Ca2P2Se6 (P21/c): theory against experiment

Volume. Calculations give 25.43 Å³/atom with hybrid DFT (HSE06), 25.32 Å³/atom with DFT (r2SCAN), 24.03 Å³/atom with DFT-PBEsol, 24.05 Å³/atom with PET-OMAD-S (machine-learned potential), 24.72 Å³/atom with r2SCAN+rVV10 and 25.67 Å³/atom with DFT-PBE. Experiment gives 24.90 Å³/atom (diffraction).